| Formula | Space group | System | Theory | Remark | Result | experiment |
|---|---|---|---|---|---|---|
| YTaBr7Cl | #1 | - | SevenNet-l3i5+D3(BJ) (machine-learned potential) | - | formation energy -1.52 eV per atom | - |
| marcasite-type FeSe2 | - | - | DFT (PBE) | - | incompressibility 116 GPa | bulk modulus 114.1 GPa (marcasite type (ferroselite), single crystal, 298 K, third-order Birch-Murnaghan fit, pressure derivative fixed at 4.6, X-ray diffraction under pressure) |
| KLiTa2O6 | R3 | +3% uniaxial strain along [0001], other dimensions held | DFT (PBE) | - | harmonic mean of the directional hole effective masses 1.670 m_0 | - |
| Zr3MnFe8 | #160 | - | DFT (PBE) | - | unit-cell parameter a 4.906 Å; unit cell dimension c 24.07 Å | - |
| rocksalt LaP | #225 | (001) biaxial strain, ε_∥ = +3%, ε_⊥ = 0 | PET-OMAD-S (machine-learned potential) | without LO-TO splitting | highest phonon wavenumber at q = 0 (without LO–TO splitting) 167 cm-1 | - |
| MoO3 | - | sheet, in-plane strain: +2%, biaxial | TPSS | - | valence band maximum below the vacuum level 8.65 eV | - |
| RbScNb2O6 | #121 | - | DFT (PBEsol) | - | near-Fermi-level density of states (DOS, window half-width ≈ 0.2 eV) 0.597 states/eV per atom | - |
| PbSnO2 | P4/nmm | +1.6% biaxial strain in the (001) plane, other dimensions held | PBE+D3(BJ) | - | softest optical mode frequency at q = 0 (negative if unstable) 33.84 cm-1 | - |
| IrCu7 | P4/mmm | +1.5% uniaxial strain along [110] | DFT (PBEsol) | - | average lateral strain -0.548 % | - |
| WS2 | P63/mmc | +4.5% biaxial strain in the (0001) plane | HSE06 hybrid DFT | - | theoretical E_g 0.89 eV | unstrained WS2 (P63/mmc): band gap 1.4 eV (bulk, indirect) |
| ordered PdSn0.5Si0.5 | #31 | - | DFT (PBEsol) | - | volume per atom 16.7 A^3/atom | - |
| KZn2BO3Cl2 | #155 | (0001) biaxial strain, ε_∥ = +1.6%, ε_⊥ = 0 | HSE06@PBE | - | theoretical minimum direct band gap 6.010 eV | - |
| HfSSe | - | sheet, uniaxially strained by -1.6% along a shortest lattice vector | DFT (PBE) | - | valence band maximum below the vacuum level 5.53 eV | - |
| Ga4Al3As6P | I-4m2 | - | MACE-MPA-0 (machine-learned potential) | - | formation energy -0.43 eV per atom | - |
| Hf2ZrNbN4 | #65 | uniaxially strained by -4.5% along [001] | DFT (PBEsol) | - | volume per atom 11.0 A^3/atom | - |
| Rb2SeCl3I3 | #160 | - | DFT (PBEsol) | - | harmonic mean of the directional hole effective masses 0.870 m_0 | - |
| NaAgCl2 | #123 | - | PET-MAD-S 1.6 (machine-learned potential) | - | softest optical mode frequency at q = 0 (negative if unstable) 54.73 cm-1 | - |
| NaInW2O8 | #13 | ordered, space group P2/c, 100% unlike pairs | MACE-MPA-0 (machine-learned potential) | - | volume per atom 12.8 A^3/atom | NaInW2O8 (P2/c): volume 12.27 Å³/atom (diffraction) |
| wurtzite HgTe | P63mc | started as Cmc21 | Stillinger-Weber (force field) | - | G_Hill 14.44 GPa; aggregate Young's modulus Y (VRH) 38.89 GPa; C11 62.67 GPa; C12 33.65 GPa; C13 30.61 GPa; C33 65.70 GPa | HgTe (F-43m): shear modulus 14.6 GPa (290 K, Hill average from single-crystal stiffnesses), Young's modulus 39.4 GPa (290 K, Hill average from single-crystal stiffnesses) |
| NbMo3 | P-1 | - | r2SCAN meta-GGA | doubtful: it includes the strain energy of another functional's geometry | total-energy difference E − E(ordered P2/m) -8.328 meV per atom | - |
| ordered Mg0.2Zn0.8O | #12 | under biaxial strain of -1% in the (001) plane | DFT (PBEsol) | - | energy difference ΔE with respect to the unstrained lattice 1.738 meV per atom; mean biaxial stress (tension positive) -2.924 GPa | - |
| SnSi6C4Ge3 | #160 | - | AM05 | - | volume per atom 14.6 A^3/atom | - |
| TiWRuAg | P4mm | - | PET-OMat-S (machine-learned potential) | - | formation energy 0.03 eV per atom | - |
| K2CdHgF6 | #123 | under an applied pressure of 4.5 GPa | DFT (PBEsol) | - | unit-cell parameter a 4.365 Å; unit cell dimension c 8.758 Å; mass density 5.026 g/cm3; average nearest-neighbour interatomic distance 2.343 Å; average F-site bond length (2 nearest neighbors) 2.185 Å | - |
| ordered W0.5Mo0.5O3 | #74 | - | DFT-LDA | - | formation energy -2.34 eV per atom | - |
| ordered Hf0.5Zr0.5S2 | #10 | under biaxial strain of +1% in the (100) plane | r²SCAN+rVV10 | doubtful | electron effective mass 0.64 m_0 | - |
| TaNb2P3 | #71 | - | DFT (PBEsol) | - | mass density 8.030 g/cm3; average nearest-neighbour interatomic distance 2.481 Å; unit-cell parameter a 3.553 Å; unit-cell parameter b 5.012 Å; unit cell dimension c 10.68 Å; average P-site bond length (6 nearest neighbors) 2.513 Å | - |
| cristobalite-type AlPO4 | #82 | - | DFT (PBE) | without LO-TO splitting | highest phonon wavenumber at q = 0 (without LO–TO splitting) 1083 cm-1 | - |
| V4SeTe7 | P3m1 | - | rev-vdW-DF2 | - | formation energy -0.34 eV per atom | - |
| Ba6SnPbO2 | #225 | - | PBE0 | - | theoretical minimum direct band gap 0.488 eV | - |
| CuAu-type In0.5Ga0.5P | - | - | r2SCAN meta-GGA | - | volume per atom 22.9 A^3/atom | - |
| LaGdCuO4 | I4mm | - | DFT (PBEsol) | - | net spin moment 1.00 μB per atom | - |